DFT results

## orthorhombic BeCd3Se2Te2 [Pmm2, no. 25]
r²SCAN results
volume: 28.6 Å3/atom

## tetragonal AgCuZnSiSe4 [I-4, no. 82], -1% (100) biaxial strain
HSE06 results
volume: 22.8 Å3/atom

## SbF3 [Ama2]
HSE06+D3 results
volume: 16.5 Å3/atom
lab value: volume = 16.76 Å³/atom (diffraction)

## tetragonal Pt3RhCu2Al6 [I4mm, no. 107]
N12 results
volume: 13.7 Å3/atom

## FrNa2AsS4 [I-42m]
r2SCAN+D3(BJ) results
volume: 28.4 Å3/atom

## tetragonal sodium tungstate [I-42m, no. 121]
r²SCAN results
volume: 18.8 Å3/atom
lab value: Na2WO4 (Fd-3m): volume = 13.59 Å³/atom (298 K, diffraction)

## TaZn2Si [P4/mmm]
vdW-DF2 results
remark: doubtful: it relaxed to a cell whose proportions differ from the given one's by over 8%
volume: 16.4 Å3/atom

## Si5C3 [I-42m], -1.5% uniaxial strain along [001]
Tersoff (force field) results
volume: 12.4 Å3/atom

## monoclinic InBiS3 [C2/m, no. 12]
LDA results
volume: 23.8 Å3/atom

## rhombohedral V2NbMoC3 [R3m, no. 160]
r2SCAN+D3(BJ)+SOC results
volume: 10.7 Å3/atom

## rhombohedral copper aluminum ditelluride [R3m, no. 160]
PET-OMAD-S (machine-learned potential) results
volume: 27.1 Å3/atom

## RbIn4I5 [I4/m]
r2SCAN+rVV10 results
volume: 42.4 Å3/atom

## orthorhombic Al3P2As [Imm2, no. 44]
r²SCAN results
volume: 21.2 Å3/atom

## cubic CoSnSi [F-43m, no. 216]
LDA results
volume: 15.4 Å3/atom

## cubic boron nitride [F-43m, no. 216]
r2SCAN+rVV10 results
volume: 5.9 Å3/atom
lab value: volume = 5.91 Å³/atom (diffraction)

## orthorhombic Co4Ni [Immm, no. 71]
HSEsol results
volume: 11.1 Å3/atom

## BaSr3Pd [Pm-3m]
AM05 results
volume: 42.0 Å3/atom

## MgZrSiO5 [Cc]
r²SCAN results
volume: 12.3 Å3/atom

## Mg2Sc2Cu [I4/mmm], -0.5% uniaxial strain along [100]
r2SCAN+rVV10 results
volume: 20.5 Å3/atom

## cubic SrPbAlNbO6 [F-43m, no. 216]
MACE-MPA-0 (machine-learned potential) results
volume: 12.4 Å3/atom

## cubic KNaTa2O6 [Fm-3m, no. 225], -1.5% (001) biaxial strain
HSE06 results
volume: 12.2 Å3/atom

## Mg2CdSc6In3 [C2/m], +2.4% biaxial strain in the (100) plane
PET-MAD-S 1.6 (machine-learned potential) results
volume: 22.8 Å3/atom

## LuB2C2 [I4/mcm]
LAK results
volume: 9.9 Å3/atom
lab value: LuB2C2 (P4/mbm): volume = 9.76 Å³/atom (diffraction)

## tetragonal AuPN2 [I-42d, no. 122]
PET-OMat-S (machine-learned potential) results
volume: 11.5 Å3/atom

## tetragonal Sn4ZnTe5 [I4, no. 79]
PET-OMat-S (machine-learned potential) results
volume: 31.6 Å3/atom

## tetragonal BaO2 [I4/mmm]
MACE-MPA-0 (machine-learned potential) results
volume: 17.4 Å3/atom
lab value: volume = 16.52 Å³/atom (diffraction)

## La2Ge2Se [R-3m], at 2 GPa
r²SCAN results
volume: 25.3 Å3/atom

## orthorhombic PNO [I212121, no. 24], -0.8% uniaxial strain parallel to [100]
PET-OMat-S (machine-learned potential) results
volume: 12.9 Å3/atom

## cubic barium iron tantalate [Fm-3m, no. 225]
MACE-MPA-0 (machine-learned potential) results
remark: not the ground state
volume: 13.9 Å3/atom

## orthorhombic Ga3BP3Bi [Amm2, no. 38]
PBEsol results
volume: 20.1 Å3/atom

## tetragonal SrTaIr2Al [I-4m2, no. 119]
LAK results
volume: 20.6 Å3/atom

## HfTiPd6Zn4 [I4/mmm]
PBEsol results
volume: 14.5 Å3/atom